DFT results

CoHf<sub>6</sub>Te<sub>2</sub> (P-62m), with the lattice vectors of Hf<sub>6</sub>CoSe<sub>2</sub> by PBEsol+DMFT → largest screened d-shell local moment in the paramagnetic phase 0.064 μ_B, max. d-shell μ<sub>inst</sub> 1.430 μ_B, effective mass enhancement 1.035
F<sub>6</sub>PtTl<sub>2</sub> (P-3m1), +3% uniaxial strain parallel to [1-100] by PBEsol → reflectivity R(λ = 589 nm) 13.68 %, refractive index n (λ = 589 nm) 2.174, imaginary refractive index (589 nm) 0.003, refractive index n (λ = 193 nm) 2.695
AsLa<sub>4</sub>P<sub>2</sub>Se (P2/m) by MACE-MPA-0 (machine-learned potential) → minimum optical phonon frequency ω<sub>min</sub> at the Γ point (imaginary modes negative) 78.21 cm^-1
BaTa4C6 (P4/mmm), -1% uniaxial strain along [110] by CHGNet 0.3.0 (machine-learned potential) → strain energy 0.810 meV atom⁻¹, longitudinal stress in uniaxial tension (+) or compression (−) -1.657 GPa
AuSe<sub>2</sub>Sr (C2/m) by HSE06 → calculated energy gap 1.2 eV
C10H12O8 (P-1), at 1.5 GPa by r2SCAN+D3(BJ) (remark: doubtful) → electron effective mass 4.97 m_e
Hf<sub>4</sub>S<sub>6</sub>Se<sub>4</sub>Zr (P3m1) by rev-vdW-DF2 → ΔH<sub>f</sub> -1.6 eV per atom
Pb<sub>5</sub>S<sub>3</sub>SnTe<sub>3</sub> (P3m1), -1.2% uniaxial strain parallel to [0001] by PET-OMAD-S (machine-learned potential) → strain energy 0.521 meV atom⁻¹, longitudinal stress in uniaxial tension (+) or compression (−) -0.442 GPa
α-mercury sulfide, (11-20) plane strained biaxially by +1.5% by rev-vdW-DF2 → cell volume per atom 25 Å3/atom [measured: unstrained HgS (P3221): volume 23.55 Å³/atom (diffraction)]
Ag2Cu3Al5 (Cm), -2.4% biaxial strain in the (100) plane by r2SCAN (remark: doubtful) → strain energy 11.86 meV atom⁻¹
B3AlN4 (Amm2) by PBEsol → calculated energy gap 3.1 eV
FeMn<sub>2</sub>Ni<sub>4</sub>Pt (Pmmm) by PBEsol+SOC (remark: not the ground state) → electronic DOS in a window of about ±0.2 eV centered on the Fermi energy 1.038 states/eV per atom, max. atomic spin moment m<sub>s</sub> 3.384 μ_B, magnitude of the largest atomic orbital magnetic moment 0.079 μ_B
HfSe<sub>6</sub>TiV (Cm) by HSE06+D3(BJ) → net spin moment 0.2 μB/atom
AuBa<sub>5</sub>Zn<sub>4</sub> (P4/mmm), +1.5% strain along the [100] axis, no transverse cell relaxation by HSE06 → electronic DOS in a window of about ±0.2 eV centered on the Fermi energy 0.815 states/eV per atom, strain energy 1.084 meV atom⁻¹, longitudinal stress in uniaxial tension (+) or compression (−) 0.575 GPa
Al<sub>2</sub>MgSe<sub>4</sub> (Ama2) by PBEsol → calculated energy gap 1.6 eV
Mg<sub>7</sub>Se<sub>5</sub>Te<sub>2</sub> (R3m), -1% uniaxial strain parallel to [11-20] by PBEsol → cell volume per atom 28 Å3/atom
B<sub>3</sub>In<sub>3</sub>N<sub>4</sub>P<sub>2</sub> (P3m1) by rev-vdW-DF2 → electronic DOS in a window of about ±0.4 eV centered on the Fermi energy 0.147 states/eV per atom
Co<sub>8</sub>Ir (I4/mmm) by SevenNet-0 (machine-learned potential) → ΔH<sub>f</sub> 0.0 eV per atom
Cl<sub>6</sub>Mg<sub>2</sub>Pb (P-31m), +3% (0001) biaxial strain, out-of-plane dimension fixed by r2SCAN → strain energy 11.98 meV atom⁻¹, half-trace of the in-plane stress tensor (compression negative) 2.592 GPa
C<sub>4</sub>O<sub>2</sub>Se<sub>4</sub> (P2<sub>1</sub>/c), pressurized to 3 GPa by BEEF-vdW → calculated smallest valence-to-conduction band gap at the same k-point 2.399 eV
RuPtRhAl (F-43m) by MACE-MPA-0 (machine-learned potential) (remark: without LO-TO splitting) → highest phonon wavenumber at q = 0 (without LO–TO splitting) 229 cm^-1
Sn2As2Se5 (P-3m1) by r2SCAN+D3(BJ) → ΔH<sub>f</sub> -0.2 eV per atom
CuTeAsSe (R3m) by HSE06 → calculated smallest valence-to-conduction band gap at the same k-point 0.872 eV
Co<sub>2</sub>ErZr (Amm2) by MACE-MPA-0 (machine-learned potential) → θ<sub>D</sub> from elastic constants 239.4 K
La<sub>2</sub>Ni<sub>3</sub>Sb<sub>4</sub>Zn (P-4m2), +1% uniaxial strain parallel to [110] by PBEsol → lattice constant a 4.532 angstrom, c-axis lattice parameter 9.941 angstrom, crystallographic density D<sub>x</sub> 8.185 g/cc, ⟨d<sub>NN</sub>⟩ 2.694 angstrom, d<sub>min</sub>(Sb–first shell) 2.478 angstrom, longest Sb bond length in the first coordination shell 2.632 angstrom
MnAg3 (I4/mmm) by PBEsol (remark: not the ground state) → ΔH<sub>f</sub> 0.2 eV per atom
lithium monoboride (P6<sub>3</sub>/mmc) by PBEsol (remark: doubtful) → average Fermi velocity 5.348 10⁵ m/s
Bi<sub>4</sub>CsK<sub>2</sub>RbSr<sub>4</sub> (I4mm), (001) plane strained biaxially by +1.6% by MN15-L → direction-averaged hole mass m<sub>h</sub> (harmonic mean) 0.747 m_e, median energy of optical excitations 2.558 eV
Cd2Sn3O8 (C2/m) by HSE06 → calculated smallest valence-to-conduction band gap at the same k-point 2.882 eV
MoTi4N5 (I4/mmm) by rev-vdW-DF2 → electronic DOS in a window of about ±0.2 eV centered on the Fermi energy 0.440 states/eV per atom
copper(I) telluride (Cmcm), (010) plane strained biaxially by +1% by r2SCAN+D4+SOC → cell volume per atom 20 Å3/atom
YGe2TaO8 (I-4m2), +1.5% uniaxial strain along [001] by LAK → direction-averaged hole mass m<sub>h</sub> (harmonic mean) 3.206 m_e, strain energy 2.721 meV atom⁻¹, longitudinal stress in uniaxial tension (+) or compression (−) 5.465 GPa